Simulation summary

Compound  Symmetry  Case  Functional  Remark  Result  measured
MnFe2ZnN  P4/mmm  -  PBEsol+SOC  -  near-Fermi-level density of states (DOS, window half-width ≈ 0.2 eV) 1.173 states/eV per atom; largest local spin magnetic moment μ_spin 2.820 μB; largest absolute orbital contribution to an atom's magnetic moment 0.068 μB  -
rhombohedral GeIrF₆  R3̄  -  SevenNet-l3i5 (machine-learned potential)  -  enthalpy of formation -1.73 eV/atom  -
ZrIrCuIn  F-43m  -  DFT (r2SCAN)  -  near-Fermi-level density of states (DOS, window half-width ≈ 0.2 eV) 0.669 states/eV per atom; Fermi-surface average of vF 3.959 10⁵ m/s  -
rhombohedral InGa₅BAs₇  R3m  +3% strain applied along the [0001] axis  DFT (r2SCAN)  -  atomic volume 22.7 Å³/atom  -
anti-NiAs-type niobium(III) nitride  -  +1.5% uniaxial deformation along [11̄00], cell otherwise fixed  DFT (PBEsol)  without LO-TO splitting  highest Γ-point phonon frequency 648 cm^-1  -
rhombohedral CaVO₂  R3̄m  -  LAK  not the ground state  net spin moment 0.75 μB/atom  -
orthorhombic SrLuAgSe₃  Cmcm  -  B1WC  -  calculated direct band gap 2.508 eV  -
trigonal Ca₂H₃Br  P3̄m1  -  DD-RSH-CAM  -  calculated direct band gap 3.608 eV  -
Cd5SSe2Te2  R3m  -  PET-OMAD-S (machine-learned potential)  -  minimum optical phonon frequency ω_min at the Γ point (imaginary modes negative) 36.85 cm^-1  -
Ti4FeZn  P4/mmm  -  DFT (r2SCAN)  -  near-Fermi-level density of states (DOS, window half-width ≈ 0.4 eV) 0.730 states/eV per atom  -
tetragonal Pd₅SnAs  P4/mmm  -  hybrid DFT (HSE06)  -  near-Fermi-level density of states (DOS, window half-width ≈ 0.2 eV) 0.380 states/eV per atom  -
LuAu2In2  I4/mmm  on the lattice of LaAu2In2  LDA (VWN)  -  near-Fermi-level density of states (DOS, window half-width ≈ 0.2 eV) 0.477 states/eV per atom  -
hcp cobalt metal  P6₃/mmc  applied [11̄00]–[0001] shear of +3%  DFT (r2SCAN)  -  minimum optical phonon frequency ω_min at the Γ point (imaginary modes negative) -250.5 cm^-1  -
cubic MgZrIrCo  F4̄3m  -  MACE-MPA-0 (machine-learned potential)  without LO-TO splitting  highest Γ-point phonon frequency 303 cm^-1  -
hexagonal Zr₆NiGa₂  P6̄2m  -  MS2  -  near-Fermi-level density of states (DOS, window half-width ≈ 0.4 eV) 1.083 states/eV per atom  -
rhombohedral Ca₂AsPS₆  R3  +1% equibiaxial strain in (0001)  r²SCAN+D3(BJ)  without LO-TO splitting  highest Γ-point phonon frequency 569 cm^-1  -
monoclinic Ga₃P₂As  C2/m  -  DFT (PBEsol)  without LO-TO splitting  highest Γ-point phonon frequency 447 cm^-1  -
tetragonal NaLiTeO₄  I4̄  +2.4% strain applied along the [110] axis  evGW0@r²SCAN  -  calculated direct band gap 7.040 eV  -
tetragonal Sc₂ZrTiAu₈  I4/mmm  -  hybrid DFT (HSE06)  -  atomic volume 18.1 Å³/atom  -
tetragonal MgBeGe₂As₄  I4̄  -  optPBE-vdW  -  atomic volume 23.2 Å³/atom  -
monoclinic Y₂Ag₂Se₃S  Cm  -  DFT (r2SCAN)  -  electron effective mass m* 0.81 m0  -
CsRbTe2  Pmc21  -  DFT (PBEsol)  doubtful  mean clamped-ion dielectric constant 6.375; directionally averaged long-wavelength refractive index 2.525  -
tetragonal Ta₃In  P4/mmm  -  DFT (PBEsol)  -  atomic volume 18.4 Å³/atom  -
monoclinic BaSr₅SSe₃Te₂  Cm  -2.4% strain applied along the [100] axis  DFT (r2SCAN)  without LO-TO splitting  highest Γ-point phonon frequency 191 cm^-1  -
orthorhombic scandium sesquioxide  Pbcn  -  DD-r²SCANH  -  calculated E_gap 6.23 eV  Sc2O3 (Ia-3): band gap = 6.3 eV
GeTe2  I4/mcm  -  hybrid DFT (HSE06)  doubtful  near-Fermi-level density of states (DOS, window half-width ≈ 0.4 eV) 0.168 states/eV per atom  -
orthorhombic BaSr₅Si₂O₁₀  Fmm2  -3.6% biaxial strain in (001), no Poisson relaxation  DFT (PBEsol)  -  energy relative to the unstrained structure 27.67 meV atom⁻¹; average of the two in-plane principal stresses (tension taken as positive) -9.404 GPa  -
rhombohedral Pb₇SSe₅Te  R3m  -  DFT (r2SCAN)  doubtful  hole conductivity effective mass (directional harmonic mean) 0.141 m0  -
MgCd2Te3  Pm  -  PBEsol+D3(BJ)  -  atomic volume 33.3 Å³/atom  -
GeS  P4/nmm  -  rVV10  -  unit-cell edge length a 3.916 Å; unit-cell edge length c 5.604 Å; crystal density 4.047 g/cc; mean nearest-neighbour distance 2.522 Å  GeS (amorphous): density = 3.31 g/cm³
monoclinic Sr₂Ag₂HfSe₅  C2/m  -  WC  doubtful: it includes the strain energy of another functional's geometry  enthalpy of formation -1.22 eV/atom  -
monoclinic Sr₂La₂O₂Te₃  C2/m  -  r²SCAN+D4  doubtful: it includes the strain energy of another functional's geometry  enthalpy of formation -2.53 eV/atom  -